{"compound": "orthorhombic Th2CoN3 (100)", "space_group": "Immm", "system": "5.3 Å thick", "method": "r2SCAN", "E_vac − E_F [eV]": 3.69}
{"compound": "NbWS2Te2", "space_group": "P-6m2", "system": "neutral S-on-Te antisite, 24-atom cell", "method": "rev-vdW-DF2", "remark": "doubtful", "density of states within about 0.4 eV of the Fermi energy [states/eV per atom]": 0.503}
{"compound": "BC15", "system": "nanosheet, close dopant pair", "method": "PBEsol", "a-axis lattice constant [angstrom]": 9.944, "height difference Δz between the highest and lowest atoms [angstrom]": 0.000, "minimum B–B separation [angstrom]": 1.576}
{"compound": "orthorhombic InAlN2 (100)", "space_group": "Pmn2_1", "system": "8.2 Å thick", "method": "LDA", "remark": "doubtful: it includes the strain energy of another functional's geometry", "surface energy per unit area [J m-2]": 1.74}
{"compound": "tetragonal BaCu2As2 (101)", "space_group": "I4/mmm", "system": "11.8 Å thick", "method": "MS2", "density of states within about 0.2 eV of the Fermi energy [states/eV per atom]": 0.454}
{"compound": "rhombohedral cadmium(II) chloride", "space_group": "R-3m", "system": "nanosheet, layer count 3", "method": "LDA", "electron affinity χ [eV]": 4.71}
{"compound": "wurtzite cadmium sulphide (11-20)", "space_group": "P6_3mc", "system": "10.3 Å thick", "method": "PBEsol", "surface energy per unit area [J m-2]": 0.39}
{"compound": "monoclinic Na4Mg4Sb3P", "space_group": "Cm", "method": "BLYP", "remark": "doubtful: it includes the strain energy of another functional's geometry", "ΔH_f [eV per atom]": -0.53}
{"compound": "orthorhombic Pb3ZrTi2O9", "space_group": "Pmm2", "method": "PBE", "a-axis lattice constant [angstrom]": 3.947, "cell parameter along the b axis [angstrom]": 11.75}
{"compound": "In2Al5As7", "space_group": "I-4m2", "system": "neutral As vacancy (site 2 of 4), 28-atom cell", "method": "PBEsol", "computed largest spacing between adjacent energy levels near the Fermi level [eV]": 0.271, "computed E_gap (HOMO-LUMO) [eV]": 0.000}
{"compound": "cubic BaSrMgTeO6", "space_group": "F-43m", "system": "neutral point defect v_Te, 40-atom cell, μ_i = μ_i(pure element)", "method": "PBEsol", "remark": "doubtful", "defect formation enthalpy ΔH_f [eV]": 14.05}
{"compound": "trigonal CdZnTe2", "space_group": "P3m1", "method": "PBEsol", "a-axis lattice constant [angstrom]": 4.424, "cell length c [angstrom]": 7.329}
{"compound": "Sb2AsPF", "space_group": "C2/m", "method": "PBE", "ΔH_f [eV per atom]": -0.46}
{"compound": "monoclinic CuAl3 (010)", "space_group": "C2/m", "system": "4.2 Å thick", "method": "PBEsol", "remark": "doubtful: the k-mesh, or the interpolation on it, may be too coarse", "density of states within about 0.2 eV of the Fermi energy [states/eV per atom]": 0.463}
{"compound": "L21 MnAu2Al (110)", "system": "8.9 Å thick", "method": "PBEsol", "density of states within about 0.2 eV of the Fermi energy [states/eV per atom]": 0.455, "spin polarization P close to the Fermi level [%]": -23.18, "highest spin moment of any atom [Bohr magnetons]": 3.879}
{"compound": "monoclinic Ru2GeSi", "space_group": "P2_1", "experiment": "RuSi0.5Ge0.5 (alloy, P213): band gap = 0.2 eV (electrical transport)", "method": "HSE06", "remark": "doubtful: the step to a band edge, which was taken from another method's bands, may not hold here", "computed band gap [eV]": 0.56}
{"compound": "trigonal CdZn3O4", "space_group": "P3m1", "system": "neutral point defect Cd_Zn (site 2 of 3), 32-atom cell, μ_i = μ_i(pure element)", "method": "MACE-MPA-0+D3(BJ) (machine-learned potential)", "defect formation enthalpy ΔH_f [eV]": 0.98}
{"compound": "orthorhombic MgSiN2", "space_group": "Pna21", "method": "AM05", "remark": "doubtful: it includes the strain energy of another functional's geometry", "ΔH_f [eV per atom]": -1.19}
{"compound": "tetragonal lithium hexafluoroplatinate(IV)", "space_group": "P4_2/mnm", "system": "(001) slab, 9.2 Å thick", "method": "rSCAN", "electron affinity χ [eV]": 4.61}
{"compound": "orthorhombic TiPtSiGe (100)", "space_group": "Pmn2_1", "system": "7.2 Å thick", "method": "PBE", "average nearest-neighbor distance ⟨d_NN⟩ [angstrom]": 2.511, "separation of the film's two opposite outermost atomic planes [angstrom]": 5.788, "closest atom–atom distance [angstrom]": 2.478}
{"compound": "rhombohedral caesium hexafluorobromate (11-20)", "space_group": "R-3", "system": "4.0 Å thick", "method": "PET-MAD-S 1.6 (machine-learned potential)", "surface energy per unit area [J m-2]": 0.13}
{"compound": "rhombohedral SiGe (11-20)", "space_group": "R-3m", "system": "3.9 Å film with H-terminated surfaces", "method": "PBE", "electron affinity χ [eV]": 2.76}
{"compound": "tetragonal NbZrO4", "space_group": "P-4m2", "system": "ε_biaxial = -2.4%, strain plane (001)", "method": "PBEsol", "remark": "doubtful", "density of states within about 0.4 eV of the Fermi energy [states/eV per atom]": 0.527}
{"compound": "tetragonal HfZrC2 (110)", "space_group": "P4/mmm", "system": "9.2 Å thick", "method": "LDA", "average nearest-neighbor distance ⟨d_NN⟩ [angstrom]": 2.255, "separation of the film's two opposite outermost atomic planes [angstrom]": 6.929, "closest atom–atom distance [angstrom]": 2.192}
{"compound": "orthorhombic GdY5", "space_group": "Amm2", "method": "PBEsol", "computed band gap [eV]": 0.00}
{"compound": "silver subfluoride (Ag2F)", "space_group": "P-3m1", "system": "(11-20) slab, 4.6 Å thick", "method": "PBE", "average nearest-neighbor distance ⟨d_NN⟩ [angstrom]": 2.442, "separation of the film's two opposite outermost atomic planes [angstrom]": 3.175, "closest atom–atom distance [angstrom]": 2.389}
{"compound": "trigonal zinc silicon nitride", "space_group": "P3m1", "system": "neutral point defect v_N (next to 1 Si), 36-atom host supercell", "method": "PBE", "remark": "doubtful", "cell spin magnetic moment [Bohr magnetons]": 1}
{"compound": "rhombohedral MgCdTe2", "space_group": "R3m", "system": "neutral point defect Mg_Cd, 28-atom host supercell", "method": "PBE", "mean radial displacement of the defect's first coordination shell (positive outward) [angstrom]": -0.044, "maximum atomic displacement in the host lattice [angstrom]": 0.045}
{"compound": "zinc-blende gallium(III) nitride (110)", "system": "11.3 Å thick", "experiment": "GaN (wurtzite, P63mc): electron affinity = 4.1 eV (298 K)", "method": "PBEsol", "electron affinity χ [eV]": 4.26}
{"compound": "GeBi4Te7", "space_group": "P-3m1", "system": "neutral Bi vacancy (site 2 of 2), 36-atom cell", "method": "rev-vdW-DF2", "remark": "doubtful: the moment doesn't fit the electron count, so bands are partly filled on this k-mesh", "cell spin magnetic moment [Bohr magnetons]": 1.376, "highest spin moment of any atom [Bohr magnetons]": 0.169}
{"compound": "InGaS2", "space_group": "P-6m2", "system": "neutral Ga vacancy, 32-atom cell", "method": "PBE+D3(BJ)", "remark": "doubtful: the moment doesn't fit the electron count, so bands are partly filled on this k-mesh", "cell spin magnetic moment [Bohr magnetons]": 0.786, "highest spin moment of any atom [Bohr magnetons]": 0.058}
{"compound": "rhombohedral Mg2GeHfO6", "space_group": "R3", "system": "point defect Al_Hf, 1/4 substitution", "method": "HSE06", "computed largest spacing between adjacent energy levels near the Fermi level [eV]": 5.274, "computed E_gap (HOMO-LUMO) [eV]": 0.319, "cell spin magnetic moment [Bohr magnetons]": 1, "highest spin moment of any atom [Bohr magnetons]": 0.172}